Formula & Space group & System & Functional & Remark & Volume [Å³/atom] & expt. \\
\hline
tetragonal ordered Zn$_{0.25}$Hg$_{0.75}$Se & I$\bar{4}$2m & - & Stillinger-Weber (force field) & - & 26.7 & - \\
half-Heusler LiZnAs & F-43m & - & LDA & - & 16.3 & - \\
trigonal Zn$_2$Li$_2$Ca$_3$P$_4$ & P$\bar{3}$m1 & - & HISS & - & 19.1 & - \\
rhombohedral ordered Ga$_{0.4}$Al$_{0.2}$In$_{0.4}$Sb & R3m & - & AM05 & - & 31.4 & - \\
trigonal Pt$_4$SnS$_3$Se$_7$ & P3m1 & - & vdW-DF-cx & - & 20.3 & - \\
cubic NbAu$_3$Se$_4$ & P$\bar{4}$3m & - & PBEsol & - & 26.9 & - \\
cubic AgPtZrMg & F$\bar{4}$3m & - & LDA & - & 17.2 & - \\
orthorhombic gallium & Cmcm & under 6 GPa & PET-OMat-S (machine-learned potential) & doubtful: it relaxed to a cell whose proportions differ from the given one's by over 8% & 17.2 & Ga (Cmcm) at ambient pressure: volume = 18.68 Å³/atom (257 K, diffraction) \\
tetragonal lanthanum oxyfluoride & P4/nmm & - & LDA & - & 15.5 & volume = 16.32 Å³/atom (diffraction) \\
tetragonal Ti$_3$Pt$_3$Ge$_2$Sn & I$\bar{4}$m2 & - & WC & - & 18.1 & - \\
monoclinic CrY$_2$N & C2/m & - & r2SCAN & - & 20.5 & - \\
orthorhombic ordered Cs$_{0.5}$Rb$_{0.5}$LiZnO$_2$ & C222 & under uniaxial strain of +1% in the [001] direction & r²SCAN+D3(BJ)-ATM & - & 14.5 & - \\
rhombohedral AlZnSbS & R3m & - & mBEEF & - & 24.9 & - \\
orthorhombic OsB2 & Pmmn & at 6 GPa & HSE06 & - & 8.9 & OsB2 (Pmmn) at ambient pressure: volume = 9.14 Å³/atom (diffraction) \\
ZrGe & Cmcm & +1.5% biaxial strain in the (001) plane & PET-OMAD-S (machine-learned potential) & - & 18.7 & - \\
monoclinic RuWN & P2/m & - & PET-OMAD-S (machine-learned potential) & - & 11.4 & - \\
cubic AlNiRuSc & F$\bar{4}$3m & - & PET-OMat-S (machine-learned potential) & - & 14.4 & - \\
NbRuMo4 & Cmmm & - & BEEF-vdW & - & 15.9 & - \\
hexagonal Ga$_2$Sb & P6$_3$/mmc & - & TM & - & 20.6 & - \\
orthorhombic platinum digermanide & Pnnm & biaxially strained by -1% in the (001) plane & PBEsol & - & 17.3 & unstrained PtGe2 (Pnnm): volume = 17.39 Å³/atom (diffraction) \\
monoclinic ordered PbGe$_{0.5}$Si$_{0.5}$Te$_4$ & C2/m & - & MACE-MPA-0 (machine-learned potential) & - & 34.6 & - \\
trigonal SnHfSSe$_3$ & P3m1 & under 1.5 GPa & rVV10 & - & 24.8 & - \\
tetragonal AlHfC$_2$ & P4/mmm & under uniaxial strain of -1.2% in the [001] direction & SCAN & - & 11.2 & - \\
tetragonal Cd$_3$Se$_2$Te & I$\bar{4}$m2 & - & SevenNet-l3i5+D3(BJ) (machine-learned potential) & - & 30.6 & - \\
tetragonal K$_2$RbH$_2$F & I4/mmm & biaxially strained by +0.75% in the (001) plane & PET-MAD-S 1.6 (machine-learned potential) & - & 22.5 & - \\
cubic Cu$_4$RhW & F$\bar{4}$3m & - & LDA & - & 11.9 & - \\
cubic LiBC$_4$As$_4$ & P$\bar{4}$3m & - & r²SCAN+D3(BJ)-ATM & - & 29.8 & - \\
orthorhombic InTi$_2$ & Cmcm & biaxially strained by -2.25% in the (001) plane & PBEsol & - & 17.3 & - \\
orthorhombic HfLi$_2$K$_2$Te$_4$ & C222 & - & PBEsol & - & 33.0 & - \\
hexagonal AuScGe & P6$_3$mc & under uniaxial strain of +1% in the [11$\bar{2}$0] direction & MACE-MPA-0 (machine-learned potential) & - & 18.9 & unstrained AuScGe (P63mc): volume = 18.34 Å³/atom (diffraction) \\
tetragonal Pb$_2$PdLaSi & I4mm & - & r2SCAN & - & 24.7 & - \\
Pd3In & Pm-3m & +0.75% biaxial strain in the (111) plane & r²SCAN+SOC & - & 16.1 & - \\